Simulation summary

- L12 Pt3Ti in Pm-3m, #221, [110] axis strained uniaxially by -3%: LAK atomic volume 15.4 A^3/atom; vs experiment: unstrained Pt3Ti (Pm-3m): volume 14.80 Å³/atom (diffraction)
- HfNa2BaSe4 in I-42m, #121: PET-OMAD-S (machine-learned potential) atomic volume 29.4 A^3/atom
- PbInTe2 in P4/mmm, #123: SevenNet-0 (machine-learned potential) atomic volume 33.3 A^3/atom
- ZrTiN2 in C2: r2SCAN+D3(BJ)-ATM atomic volume 10.8 A^3/atom
- ordered Cd0.2Hg0.4Zn0.4S in R3m, #160, pressurized to 4 GPa: Stillinger-Weber (force field) atomic volume 21.8 A^3/atom
- Ni2La3N6 in I4/mmm, #139, pressurized to 6 GPa: r²SCAN atomic volume 12.9 A^3/atom
- MnP-type MoAs in Pnma, #62, +2% equibiaxial strain in (001): CHGNet 0.3.0 (machine-learned potential) atomic volume 16.8 A^3/atom
- Ag3GdCl6 in R-3, #148: PBE+U atomic volume 26.4 A^3/atom
- Ga3In3PSb5 in Pmm2, #25, -2.4% equibiaxial strain in (001): r²SCAN atomic volume 24.7 A^3/atom
- Ni4PdPtRu2 in Pmm2, #25, -1% equibiaxial strain in (010): r²SCAN atomic volume 12.4 A^3/atom
- AlTi2C MAX phase in P63/mmc, #194, +1.5% equibiaxial strain in (10-10): SevenNet-l3i5 (machine-learned potential) atomic volume 14.3 A^3/atom
- Rh3Ru4 in I4/mmm, #139: PET-OMat-S (machine-learned potential) atomic volume 13.9 A^3/atom